| crystal | space group | system | expt. | method | remark | result |
|---|---|---|---|---|---|---|
| Ti2SrBaO6 | Fm-3m | - | Ti2SrBaO6 (alloy, Pm-3m): band gap = 3.46 eV (film, optical absorption edge) | PBE0 | - | calculated band gap 4.02 eV |
| Sc2OSeTe | R3m | (11-20) slab, 5.5 Å slab | - | PBEsol | - | mean distance to the nearest neighbour 2.320 Å; distance between the film's outermost nuclei 5.037 Å; shortest distance between two atoms 1.861 Å |
| InCa | I4/mmm | - | - | PBEsol | - | density of states within about 0.4 eV of the Fermi level 0.460 states/eV per atom |
| CdFeNa2As2 | P-4m2 | - | - | PBEsol | - | lattice constant a 4.147 Å; lattice constant c 7.209 Å; density 4.875 g/cm³; mean distance to the nearest neighbour 2.768 Å; shortest distance between two atoms 2.627 Å |
| NiPdSi | P31m | Sb_Si center (next to 6 Ni and 3 Pd), 1-in-9 replacement | - | r2SCAN | - | density of states within about 0.4 eV of the Fermi level 0.226 states/eV per atom |
| Zr2TiPdSi4 | Pm | - | - | AM05 | doubtful: it includes the strain energy of another functional's geometry | formation energy -0.77 eV per atom |
| GaInSe2 | Pmn21 | - | - | PET-OMAD-S (machine-learned potential) | - | formation energy -0.46 eV per atom |
| Ru2Co3Rh | P3m1 | - | - | PET-OMat-S (machine-learned potential) | - | formation energy 0.16 eV per atom |
| HfZrCN | P4/mmm | neutral Zr vacancy, 32-atom cell, from the pure elements | - | PBEsol | - | formation energy 5.42 eV |
| Ti2ZrHf3N6 | Pm | - | - | r2SCAN | - | calculated band gap 0.00 eV |
| SnTiO4 | I-4m2 | - | - | r2SCAN | - | elastic Debye temperature 459.5 K |
| AlN | - | film, in (110) orientation,, ~11 Å thick, outermost Al replaced by In | - | r2SCAN | - | calculated smallest direct gap 0.688 eV |
| Cu3AgO2 | R-3m | (0001) slab, 12.5 Å slab | - | PBE | - | electron affinity 4.46 eV |
| GaAgTe2 | I-42d | Al_Ga center, 1-in-8 replacement | - | PBEsol | - | substitution energy -0.27 eV |
| KBiS2 | R-3m | (11-20) surface, 8.2 Å film | - | RPBE | - | ionization energy 4.26 eV |
| MoPt2-type Pt2V | - | (010) slab, 5.7 Å slab | - | MEAM (force field) | - | surface energy 2.70 J/m² |